Simulation summary

Sn5Ba (space group P6/mmm), strontium substitutional on barium, x_Sr = 16.7% / r²SCAN+D3(BJ) (remark: doubtful) / D(E) averaged from about 0.4 eV below to about 0.4 eV above E_F: 0.445 states/eV per atom
W3MoSe8 (space group Pmm2), S substituting for Se (site 1 of 4), 1 in 16 / PBE0@PBE / theoretical largest spacing between adjacent energy levels near the Fermi level: 1.934 eV / theoretical E_gap (HOMO-LUMO): 1.934 eV
Al3Zr (space group C2/m), titanium substitutional on zirconium, 1/8 substitution / SevenNet-0 (machine-learned potential) / ΔE_sub: 0.3 eV
ScCl3, free-standing 2D crystal / r²SCAN+D3(BJ) / theoretical largest spacing between adjacent energy levels near the Fermi level: 4.381 eV / theoretical E_gap (HOMO-LUMO): 4.381 eV
rock-salt RbBr, neutral interstitial hydrogen, 32-site supercell / PW91 / net spin magnetization integrated over the cell: 1 Bohr magnetons / largest single-site spin moment (m_max): 0.655 Bohr magnetons
(11-20)-oriented In3PAsSb surface (space group P3m1), 8.7-Å-thick slab / DFT (PBE) / electron affinity χ: 3.7 eV
TaNbSb2 (space group P1), Ti substituting for Ta (site 3 of 4), 25% Ti / DFT (PBEsol) / lattice parameter a: 6.611 Å / b-axis length: 7.384 Å / c: 8.240 Å / mean dopant–neighbour distance over the 6 closest atoms: 2.753 Å / lattice volume change on a per-atom basis: -0.166 %
In2TeSe (space group Cm), free-standing 2D crystal, 1-layer-thick film / PET-OMat-S+D3(BJ) (machine-learned potential) / energy of cleavage: 0.3 J/m^2
(110)-oriented NiCoMn2 surface (space group P4/mmm), 4.0-Å-thick slab / PW91 / WF: 4.4 eV
(001)-oriented ZnLi surface (space group Fd-3m), 8.9-Å-thick slab / rSCAN (remark: doubtful: it includes the strain energy of another functional's geometry) / specific surface energy: 0.9 J/m^2
Mg6S5Se (space group P3m1), Sb substituting for Se, 1 in 4 / HSEsol (remark: doubtful) / net spin magnetization integrated over the cell: 1 Bohr magnetons / largest single-site spin moment (m_max): 0.346 Bohr magnetons
(101)-oriented In2CdSe4 surface (space group I-42m), 5.3-Å-thick slab / optB86b-vdW / ionization energy: 5.9 eV
Hf3SSe5 (space group Cm) / DFT (PBE) / hole eff. mass (directional harmonic avg.): 0.261 m0
NbTaSc2Li4S8 (space group C2/m) / rev-vdW-DF2 / D(E) averaged from about 0.4 eV below to about 0.4 eV above E_F: 0.361 states/eV per atom
Ge4Si (space group C2/m), neutral interstitial hydrogen, 30-atom supercell, Si-rich conditions / DFT (LDA) / defect formation enthalpy ΔH_f: 1.1 eV
CrLi2O4 (space group Cmcm), neutral vacancy on the oxygen sublattice (2-fold site), 28-site supercell / DFT (PBEsol) / maximum host-atom displacement: 1.321 Å
TiSi6C7 (space group R3m), boron substitutional on carbon (site 3 of 7), x_B = 4.76% / DFT (PBEsol) / net spin magnetization integrated over the cell: 1 Bohr magnetons / largest single-site spin moment (m_max): 0.275 Bohr magnetons
Zr2Hf3N5 (space group C2/m), molybdenum substitutional on hafnium (site 2 of 2), 1/9 substitution / DFT (PBEsol) / lattice parameter a: 5.516 Å / b-axis length: 3.187 Å / c: 13.18 Å / mean dopant–neighbour distance over the 6 closest atoms: 2.272 Å / lattice volume change on a per-atom basis: -0.820 %
GaAl2As3 (space group I-4m2), (100) surface, 4.1 Å film / DFT (PBE) / mean nearest-neighbor separation: 2.423 Å / film thickness (nucleus to nucleus): 2.922 Å / minimum atomic pair distance r_min: 2.414 Å
La2Cu2In (space group P4/mbm), (101) surface, 7.1 Å film / DFT (PBE) / mean nearest-neighbor separation: 2.770 Å / film thickness (nucleus to nucleus): 6.002 Å / minimum atomic pair distance r_min: 2.516 Å
Ga3As2Sb (space group P3m1) / DFT (PBEsol) / volume per atom: 25 Å3/atom
In3GaSe4 (space group P3m1), Sb substituting for Se (site 2 of 4), 1 in 16 / PBE+D3(BJ) / ΔE_sub: 2.0 eV
PbSi4Ge5 (space group I-4m2) / AM05 (remark: doubtful) / D(E) averaged from about 0.2 eV below to about 0.2 eV above E_F: 0.052 states/eV per atom
SnSiGe2 (space group P-4m2), neutral Si interstitial, 32-atom cell, from the pure elements / DFT (PBEsol) / defect formation enthalpy ΔH_f: 2.8 eV
beta-GaS, free-standing 2D crystal, 1-layer-thick film / vdW-DF2 / electron affinity χ: 4.8 eV
(11-20)-oriented ZnMgO2 surface (space group P3m1), 4.9-Å-thick slab / DFT (PBEsol) / theoretical E_g^dir: 2.140 eV [observed: ZnMgO2 (alloy, P63mc): band gap = 4.5 eV (film)]
In3AsSb2 (space group Imm2) / DFT (PBE) / E_f: -0.2 eV atom⁻¹
Pb7SbS8 (space group Cm), dopants on mutually distant sites / DFT (PBEsol) / theoretical largest spacing between adjacent energy levels near the Fermi level: 0.227 eV / theoretical E_gap (HOMO-LUMO): 0.000 eV
alpha-HGaO2 (space group Pnma), (010) surface, 7.4 Å film / DFT (PBEsol) / specific surface energy: 1.4 J/m^2
(010)-oriented GaAlIn3As5 surface (space group Cm), 4.2-Å-thick slab / PET-OMat-S+D3(BJ) (machine-learned potential) / specific surface energy: 0.6 J/m^2
Si16Ge15S (space group R3m) / DFT (PBEsol) / lattice parameter a: 7.876 Å / c: 38.23 Å
HfZrMo4 (space group F-43m), Ta substituting for Zr, 1 in 4 / PET-OMAD-S (machine-learned potential) / ΔE_sub: 0.5 eV